orthorhombic ScFeC₂ (Amm2) (under biaxial strain of -0.8% in the (001) plane) was studied in GGA-PBEsol, where its volume equals 10 A^3/atom.
Within r2SCAN+D3(BJ), monoclinic C₇H₁₃ClN₂O₅ (P2₁/c) (+2.4% shear, axes [001] and [010]) is found to have an electron effective mass m* of 3.70 m₀.
Within HSE06, rhombohedral Pd₂S₃ (R-3) is found to have a calculated band gap of 0.0 eV.
orthorhombic Ba₂Mg₆Si₂Ge (Ima2) was studied in LDA (remark: doubtful: it includes the strain energy of another functional's geometry), where its energy relative to the Amm2 ordering equals 0.075 meV/atom.
Rb2MgPo2 (Ibam) was studied in PET-MAD-S 1.6 (machine-learned potential), where its volume equals 43 A^3/atom.
Within LDA, greenockite (CdS) is found to have a K0 of 76 GPa. Experimentally, it has a bulk modulus of 62.7 GPa (greenockite, single crystal, 298 K, adiabatic).
MoPtGa (Cmmm) (+2% uniaxial strain along [100]) was studied in PBEsol+DMFT, where its calculated band gap equals 0.0 eV.
CsCl-type UAs was studied in MACE-MPA-0 (machine-learned potential), where its enthalpy of formation equals -0.6 eV/atom. Experimentally, UAs (Fm-3m) has a formation enthalpy of -234.3 kJ/mol (298.15 K, National Bureau of Standards selected thermochemical value).
Within vdW-DF-cx, Heusler NbCo2Al (Fm-3m) (-0.5% uniaxial strain along [001]) is found to have a density of states within about 0.2 eV of the Fermi energy of 0.406 states/eV per atom, a mean Fermi velocity ⟨vF⟩ of 2.857 10⁵ m/s, a spin polarization near the Fermi level of 33.81 % and a largest single-site spin moment (m_max) of 0.993 μB. In the lab, unstrained NbCo2Al (Fm-3m) shows an ordered moment of 0.67 μB (for Co).
orthorhombic Cd₄Co (Ibam) was studied in GGA-PBEsol, where its calculated band gap equals 0.0 eV.
Within PBEsol+D3(BJ), tetragonal ordered Cd₀.₂Hg₀.₈Se (I-4) (under biaxial strain of -3% in the (001) plane) is found to have a calculated band gap of 0.0 eV.
Within PET-OMat-S (machine-learned potential), tetragonal Sc₄FeZn₃ (P4/mmm) is found to have an enthalpy of formation of -0.3 eV/atom.
Within N12, tetragonal Rb₂I₃BrF₂ (I4mm) (remark: without LO-TO splitting) is found to have a highest phonon wavenumber at q = 0 (without LO–TO splitting) of 279 cm⁻¹.
cubic LiGaC₄N₄ (P-43m) was studied in r²SCAN, where its hole effective mass (harmonic mean over directions) equals 3.227 m₀.
C2HCl5 (Pnma) (at 1.5 GPa) was studied in HSE06+D3(BJ), where its electron effective mass m* equals 2.21 m₀.
Within GGA-PBEsol, cubic YCr₄Cu₃O₁₂ (Im-3) (remark: without LO-TO splitting) is found to have a highest phonon wavenumber at q = 0 (without LO–TO splitting) of 597 cm⁻¹.
triclinic C₅H₉Cl₄Hg₂NO₂ (P1) was studied in rVV10 (remark: doubtful: the cell isn't fully relaxed), where its electron effective mass m* equals 0.98 m₀.
tetragonal Tl₂ZnF₄ (I4/mmm) (under biaxial strain of -1% in the (001) plane) was studied in HSE06+BSE, where its reflectance R at λ = 589 nm equals 12.02 % and its real refractive index (589 nm) equals 2.062.
Au4Sc4TeSe7 (Pm) was studied in GGA-PBEsol, where its crystal density equals 6.694 g/cm3, its mean nearest-neighbour distance equals 2.492 Å, its cell parameter a equals 7.095 Å, its b equals 8.285 Å, its c equals 7.389 Å and its conventional unit-cell parameter β equals 109.7 degrees.
Within HSE06, V5Cu (P4/mmm) is found to have an enthalpy of formation of 0.1 eV/atom.
tetragonal Au₄Zn₄Ge (I4/mmm) was studied in MACE-MPA-0 (machine-learned potential), where its VRH shear modulus G equals 3.78 GPa, its polycrystalline Young's modulus (Hill) equals 11.20 GPa, its c11 equals 101.5 GPa, its c12 equals 100.9 GPa, its c13 equals 88.85 GPa and its c33 equals 116.4 GPa.
monoclinic K₂Ag₃Br₅ (C2/m) was studied in r²SCAN, where its electron effective mass m* equals 0.32 m₀.
Within HSE06, triclinic RbKH₂S₂O₆ (P1) (under uniaxial strain of -1.5% in the [001] direction) is found to have a calculated min. direct gap of 6.526 eV, a ΔE vs. the undeformed cell of 0.379 meV/atom and a longitudinal stress in uniaxial tension (+) or compression (−) of -0.344 GPa.
Within OFR2, monoclinic PtAgF₆ (C2/m) (remark: doubtful: it includes the strain energy of another functional's geometry) is found to have an enthalpy of formation of -1.2 eV/atom.